DFT results

Compound & Symmetry & measured & Theory & Result \\
\hline
BiCu2InSe4 & I-42m & - & r2SCAN+rVV10 & volume per atom 25.8 Å³/atom \\
C$_{18}$H$_{12}$F$_4$N$_2$S$_2$ & P2$_1$/c, no. 14 & - & r2SCAN+rVV10 & ΔH$_f$ -0.16 eV/atom \\
ZrNbO$_4$ & P2$_1$/c, no. 14 & - & DFT (r2SCAN) & fractional change in magnetic moment per fractional change in volume 0.45; bulk modulus 225 GPa \\
KBa$_2$MnCl$_8$ & P$\bar{1}$, no. 2 & - & r2SCAN+U+rVV10 & electron occupation of the 3p subshell per potassium atom 6.0; occupied K 3p band center relative to the valence band maximum -11.94 eV; electron occupation of the 5p subshell per barium atom 6.0; occupied Ba 5p band center relative to the valence band maximum -11.03 eV; electron occupation of the 3d subshell per manganese atom 5.1; occupied Mn 3d band center relative to the valence band maximum -3.74 eV \\
Rb2CdCl4 & I4/mmm & - & r2SCAN+rVV10 & electric field gradient (EFG) V$_{zz}$ at rubidium nuclei -1.49 ×10²¹ V/m²; EFG asymmetry (Rb) 0.00; size of the Rb NMR quadrupolar coupling C$_Q$ 4.80 MHz; highest Rb NQR frequency 2.40 MHz; electric field gradient (EFG) V$_{zz}$ at cadmium nuclei -3.44 ×10²¹ V/m²; EFG asymmetry (Cd) 0.00 \\
YPd$_4$Ga$_2$ & P4$_2$/mnm, no. 136 & - & DFT (r2SCAN) & ΔH$_f$ -0.78 eV/atom \\
KZnMnCl$_5$ & C2/c, no. 15 & - & r2SCAN+U+rVV10 & net magnetic moment μ 0.00 μ_B/atom \\
infinite-layer NdNiO$_2$ & - & - & r2SCAN+U & highest spin magnetic moment μ$_{spin}$ in any atom-centred sphere with 4f moments left out 1.11 μ_B \\
CsK$_2$BiCl$_6$ & C2/c, no. 15 & - & r2SCAN shifted to the HSE06 gap + spin-orbit coupling & static refractive index n(0) 1.82; high-frequency dielectric constant 3.33; n(589 nm) 1.89; long-wavelength birefringence 0.023; optical anisotropy Δn (589 nm) 0.027; Abbe coefficient 17 \\
Pd$_3$PtSb & C2/m, no. 12 & - & DFT (r2SCAN) & CIELAB lightness L* 79; a* coordinate in CIELAB color space 0.00; color parameter b* 5; chroma (C*$_{ab}$) 5 \\
CaPt$_4$Si$_{12}$ & Im$\bar{3}$, no. 204 & - & DFT (r2SCAN) & ΔH$_f$ -0.37 eV/atom \\
Pu$_2$TcAu & P4/mmm, no. 123 & - & DFT (r2SCAN) & modulus of the Pu atomic spin moment with SO coupling 4.73 μ_B; modulus of the Tc atomic spin moment with SO coupling 1.21 μ_B; total spin mag. moment incl. SO coupling 9.57 μB per formula unit \\
Ti$_6$C$_2$ON$_3$ & C2/m, no. 12 & - & DFT (r2SCAN) & elastic constant C$_{11}$ 506 GPa; elastic constant C$_{12}$ 136 GPa; elastic constant C$_{13}$ 140 GPa; elastic constant C$_{22}$ 528 GPa; elastic constant C$_{23}$ 146 GPa; elastic constant C$_{33}$ 522 GPa \\
gallium(II) telluride & R$\bar{3}$m, no. 166 & GaTe (layered, C2/m): band gap 1.66 eV (300 K) & hybrid DFT (HSE06) & calculated energy gap 0.80 eV \\
ScNbSb & Pnma, no. 62 & - & DFT (r2SCAN) & mean imaginary part of the interband dielectric function from 800 to 2500 nm 28 \\
KC$_6$HO$_4$Cl$_2$·2H$_2$O & P2$_1$/c, no. 14 & volume 11.90 Å³/atom (100 K, diffraction) & r2SCAN+rVV10 & volume per atom 11.4 Å³/atom \\